Simulation summary

chalcopyrite cadmium germanium phosphide [I-42d], substitutional cobalt impurity at the germanium site, site fraction 1/8; DD-RSH-CAM; M_tot per cell 1 Bohr magnetons; maximum local spin moment 2.341 Bohr magnetons
monoclinic SiSe2 (silicon diselenide) [P21/c], substitutional tungsten impurity at the silicon site (site 2 of 2), site fraction 1/8; HISS (remark: doubtful); calculated max. energy gap near EF 1.601 eV; vs experiment: undoped SiSe2 (phase not stated): band gap 2.4 eV
cubic InRhRuHf [F-43m], neutral hafnium monovacancy, supercell of 32 atoms; r²SCAN; average outward movement of the atoms coordinating the defect site 0.007 Å; largest displacement magnitude among host-lattice atoms 0.062 Å
cubic SrNaAs [F-43m]; HSE; calculated energy gap 1.97 eV
monoclinic SnNiZr10Sb4 [C2], neutral zirconium monovacancy (15-fold site), supercell of 32 atoms; r2SCAN+rVV10; density of states N(E) averaged over approximately EF ± 0.4 eV 0.831 states/eV per atom
trigonal Zn8AgMg3 [P3m1], neutral zinc monovacancy (site 2 of 4), supercell of 36 atoms; r²SCAN; density of states N(E) averaged over approximately EF ± 0.4 eV 0.236 states/eV per atom
tetragonal AlIr4 [I4/m], (1 0 0) surface plane, film thickness 9.0 Å; HSE (remark: doubtful: it includes the strain energy of another functional's geometry); surface energy per unit area 3.33 J/m2
trigonal IrBaGeO6 [P312]; r²SCAN (remark: not the ground state; doubtful); density of states N(E) averaged over approximately EF ± 0.2 eV 0.192 states/eV per atom
RuO2 [C2/m], N substituting for O (site 1 of 3), 1 in 24; r²SCAN; a 14.01 Å; lattice parameter b 3.058 Å; unit cell dimension c 4.674 Å; average distance from the impurity site to the 3 nearest atoms 1.890 Å; ΔV_atom/V_atom 0.041 %
tetragonal AgTaHf [P4/nmm], substitutional molybdenum impurity at the tantalum site, site fraction 1/8; MACE-MPA-0 (machine-learned potential); substitution energy -0.26 eV
InGa3N4 [R3m], C substituting for N (site 3 of 4), 6.25% C; r²SCAN; calculated max. energy gap near EF 0.468 eV; calculated highest occupied to lowest unoccupied eigenvalue gap 0.000 eV; vs experiment: InGa3N4 (alloy, P63mc): band gap 2.55 eV (film, 105 nm, 295 K, optical transmission)
rhombohedral ordered In0.75Al0.25P [R-3m], (11-20) surface plane, film thickness 7.6 Å; HSE; density of states N(E) averaged over approximately EF ± 0.2 eV 0.327 states/eV per atom
triclinic VTa3O10 [P1]; HSE (remark: doubtful: it includes the strain energy of another functional's geometry); mixing energy relative to Ta2O5 and V2O5 in the C2/c structure 19.64 meV per atom
Fe7Si [I4/mmm], (100) surface, 3.9 Å film; HISS (remark: doubtful: the cells may be in different spin or electronic states, so their differences needn't come from the stated change); density of states N(E) averaged over approximately EF ± 0.2 eV 0.165 states/eV per atom; spin polarisation near the Fermi level 55.38 %; maximum local spin moment 3.219 Bohr magnetons
rhombohedral CrY3Mg2S8 [R-3m]; HSE; calculated max. energy gap near EF 2.042 eV; calculated highest occupied to lowest unoccupied eigenvalue gap 2.042 eV; maximum local spin moment 3.060 Bohr magnetons
hexagonal Al2Cu3Ti [P63/mmc]; DFT-LDA; density of states N(E) averaged over approximately EF ± 0.4 eV 0.471 states/eV per atom
triclinic CoBaP2O7 [P-1], substitutional germanium impurity at the phosphorus site (site 1 of 2), site fraction 1/12; r²SCAN; M_tot per cell 19 Bohr magnetons; maximum local spin moment 2.754 Bohr magnetons
hexagonal TaGe2 (tantalum digermanide) [P6222], substitutional sodium impurity at the tantalum site, x_Na = 11.1%; r2SCAN+SOC; density of states N(E) averaged over approximately EF ± 0.4 eV 0.297 states/eV per atom
rhombohedral Sn2VSe6 [R-3]; PET-MAD-S 1.6 (machine-learned potential) (remark: doubtful: it includes the strain energy of another functional's geometry); formation enthalpy -0.48 eV/atom
trigonal CoCs2S2F [P-3m1], neutral cobalt interstitial, supercell of 24 atoms; r²SCAN (remark: doubtful); largest displacement magnitude among host-lattice atoms 0.444 Å
monoclinic Sn4GeSi9 [Cm], neutral oxygen in an interstitial position, 42-site supercell, all Δμ = 0 relative to the elemental phases; HSE (remark: doubtful: it includes the strain energy of another functional's geometry); formation energy -2.62 eV
triclinic In3Hg2Li3SeS7 [P1]; GGA-PBEsol; formation enthalpy -0.75 eV/atom
Sr2Ti2AsSbOF2 [I4mm], (100) surface, 8.1 Å film; HSE; calculated energy gap 0.32 eV
hexagonal Co3Ir [P-6m2], (11-20) surface plane, film thickness 3.9 Å; PBEsol+DMFT; largest paramagnetic-state d-shell local moment at long times 1.572 Bohr magnetons; largest instantaneous d-electron local moment 1.873 Bohr magnetons; QP mass enhancement 3.680
stannite copper cadmium germanium selenide [I-42m]; AK13; calculated max. energy gap near EF 0.539 eV; calculated highest occupied to lowest unoccupied eigenvalue gap 0.539 eV; vs experiment: band gap 1.2 eV (tetragonal stannite, single crystal, 300 K, optical absorption)
triclinic ordered Sn1.5Ge1.5Cl8 [P1]; r2SCAN+rVV10; theoretical density 3.313 g/cm3; average nearest-neighbor distance 2.356 Å; a 6.329 Å; lattice parameter b 6.951 Å; unit cell dimension c 13.18 Å; average distance from Sn to its 3 nearest neighbors 2.635 Å
trigonal Sc2C (discandium carbide) [P-3m1]; DFT-LDA; calculated energy gap 0.00 eV
monoclinic ordered Hf0.2Ti0.8C [C2/m], neutral titanium monovacancy (site 2 of 2), 30-site supercell, all Δμ = 0 relative to the elemental phases; rev-vdW-DF2 (remark: doubtful: it includes the strain energy of another functional's geometry); formation energy 8.98 eV
tetragonal Pd4La2As3Te [P-4m2], neutral arsenic monovacancy (5-fold site), supercell of 30 atoms; GGA-PBEsol; density of states N(E) averaged over approximately EF ± 0.4 eV 0.499 states/eV per atom
MgYSc [P4/nmm], (100) surface, 6.7 Å film; GGA-PBEsol; surface energy per unit area 1.12 J/m2
rhombohedral InZnAsSe [R3m]; HSE; electron effective mass 0.08 m₀
K2SCl6 [C2/m], (110) surface, 11.1 Å film; PET-OMAD-S (machine-learned potential); surface energy per unit area 0.07 J/m2